First-principles data

| Crystal | Symmetry | System | Functional | Remark | Result | experimental value |
|---|---|---|---|---|---|---|
| β′-AuZn | - | - | MACE-MPA-0 (machine-learned potential) | - | mean atomic volume 16 Å³ per atom | volume = 15.58 Å³/atom (diffraction) |
| trigonal ordered MoS₀.₅SeTe₀.₅ | P3m1 | iodine substituting for sulfur (IS), 1-in-4 replacement | PBE+D3(BJ) | - | lattice parameter a 3.313 Å; unit cell dimension c 13.04 Å; ⟨d_NN⟩ (dopant site, 3-fold coordination) 2.732 Å; per-atom volume change ΔV/V_0 2.874 % | - |
| lautite (CuAsS) | Pnma | (0 1 0) surface plane, t_film = 5.6 Å | rSCAN | - | CBM depth below vacuum 4.1 eV | - |
| hexagonal Pd2Ge | P-62m | - | GGA-PBEsol | - | DOS within ~0.4 eV of E_F 0.229 states/eV per atom | - |
| wurtzite AlP(101̄0) | P6₃mc | t_film = 6.7 Å | r²SCAN | - | mean nearest-neighbor separation 2.294 Å; slab thickness d between the centres of the outermost atoms 4.821 Å; shortest interatomic distance 2.251 Å | - |
| cubic Ca-Mg-Ni compound CaMgNi₄ | F4̄3m | gold substituting for nickel (AuNi), 1-in-16 replacement | revTPSS | doubtful: it includes the strain energy of another functional's geometry | ΔE_sub -0.6 eV | - |
| trigonal WSSe | P3̄m1 | - | MS2 | doubtful: it includes the strain energy of another functional's geometry | formation enthalpy -0.7 eV per atom | - |
| orthorhombic ordered In₀.₂Ga₀.₈As(1 0 0) | Imm2 | t_film = 4.1 Å | GGA-PBE | - | surface energy 0.4 J m⁻² | - |
| tetragonal ordered AlAs₀.₄Sb₀.₆(1 0 0) | I4̄m2 | t_film = 4.2 Å | LAK | - | CBM depth below vacuum 3.6 eV | - |
| rhombohedral yttrium chloride (YCl) | R3̄m | two-dimensional (2D) nanosheet, 1 layer thick | r²SCAN+rVV10 | - | electron work function 4.8 eV | - |
| L12 TaCo₃(1 1 1) | - | t_film = 6.2 Å | GGA-PBEsol | - | DOS within ~0.2 eV of E_F 1.688 states/eV per atom | - |
| rhombohedral ordered Ga₀.₅Al₀.₅P(112̄0) | R3m | t_film = 3.9 Å | RPBE | - | CBM depth below vacuum 3.5 eV | - |
| tetragonal thorium ruthenium germanide (ThRu₂Ge₂) | I4/mmm | neutral antisite ruthenium on the thorium sublattice (RuTh), 25-atom supercell, referenced to the pure elements | r²SCAN | - | formation energy E_f 5.1 eV | - |
| tetragonal Cs-Ga compound CsGa₃ | I4̄m2 | - | GGA-PBE | doubtful: the gap is so narrow that the bands may be crossed or inverted | calculated bandgap energy 0.0 eV | - |
| hexagonal lithium silver phosphide (Li₂AgP) | P6₃/mmc | (0001) surface plane, t_film = 7.7 Å | GGA-PBE | - | CBM depth below vacuum 2.0 eV | - |
| rhombohedral B₂SbAs | R3m | - | MACE-MPA-0 (machine-learned potential) | - | mean atomic volume 16 Å³ per atom | - |